Calculated properties

[DFT-PBE] SrAuP (P63/mmc): density = 7.41 g/cm^3, E_hull (compound itself excluded from the hull) = -143 meV per atom, cohesive energy = 3.65 eV atom⁻¹, DOS at the Fermi level = 0.08 per eV per atom
[DFT-PBE] CsSbO2 (C2/c): volume = 25.6 Å³ per atom
[DFT-r2SCAN] ZrCoSn (P-62m): incompressibility = 141 GPa
[DFT-r2SCAN] GdCu5In (Pnma) (remark: the magnetic order is undecided): max. atomic moment = 7.07 μB, spontaneous magnetization = 0.00 T, Fermi-level spin polarization magnitude = 0.0 %, E(lowest non-FM order) − E(FM) = -1 meV per magnetic atom
[r2SCAN+rVV10] CrO3 (P-1): E(lowest non-FM order) − E(FM) = -20 meV per magnetic atom
[PBEsol, harmonic] LiYBe2F8 (I-4m2): minimum PBEsol ω_opt at Γ (< 0 if imaginary) = 70 cm^-1, ω_max(Γ) (PBEsol, no NAC) = 845 cm^-1, PBEsol frequency of the softest cell-doubling mode (negative values denote imaginary modes) = 44 cm^-1, PBEsol minimum phonon frequency ω_min (negative if imaginary, otherwise set to 0) = 0 cm^-1, maximum phonon frequency (PBEsol) = 962 cm^-1, average phonon wavenumber in GGA-PBEsol = 346 cm^-1
[DFT-HSE06] monoclinic double perovskite strontium yttrium niobate: calculated band-gap energy = 4.94 eV [expt.: band gap = 3.9 eV (powder, diffuse reflectance)]
[r2SCAN+U] vanadium(III) oxide (Ibca): density = 4.78 g/cm^3, E_hull (compound itself excluded from the hull) = -45 meV per atom [expt.: V2O3 (R-3c): density = 4.87 g/cm³ (293 K)]
[r2SCAN+U] YSc2UO6 (Pmc21): volume = 12.7 Å³ per atom
[r2SCAN+U] Na2FeInO4 (P2/m): calculated band-gap energy = 2.26 eV
[DFT-r2SCAN] CrMnFe4As2 (P21/m): net spin moment = 0.00 μB per atom
[r2SCAN+rVV10] CsScCl3 (P63/mmc) (remark: the magnetic order is undecided): net spin moment = 0.00 μB per atom
[DFT-HSE06] BaAg2Sc2S5 (P4/mmm): calculated smallest direct gap = 0.21 eV
[HSE06+D3] vanadium(II) bromide (P-3m1): calculated band-gap energy = 3.99 eV
[DFT-PBE] Nb2S2F (C2/m), no spin: volume = 16.4 Å³ per atom
[r2SCAN+D4] LaAcMo2N6 (Pc): net spin moment = 0.00 μB per atom
[DFT-r2SCAN] cesium tetrachloromercurate (I4/mmm): net spin moment = 0.00 μB per atom
[DFT-r2SCAN] ZrBeSi (Pnma): calculated band-gap energy = 0.00 eV
[DFT-r2SCAN] BaInSn (Pnma): formation energy from the elements = -0.63 eV atom⁻¹
[DFT-PBEsol] sodium disulfate (P1): formation energy from the elements = -1.68 eV atom⁻¹ [expt.: Na2S2O7 (P-1): formation enthalpy = -1925.1 kJ/mol (298 K)]
[DFT-r2SCAN] LiLuIn2 (Fm-3m): net spin moment = 0.00 μB per atom
[r2SCAN+U] SrCoO2 (P3121): net spin moment = 0.00 μB per atom
[DFT-HSE06] BaAgSF (P4/nmm): calculated smallest direct gap = 2.52 eV
[DFT-r2SCAN] CuTa3S6 (Cm): density = 7.23 g/cm^3, cohesive energy = 5.67 eV atom⁻¹, DOS at the Fermi level = 0.489 per eV per atom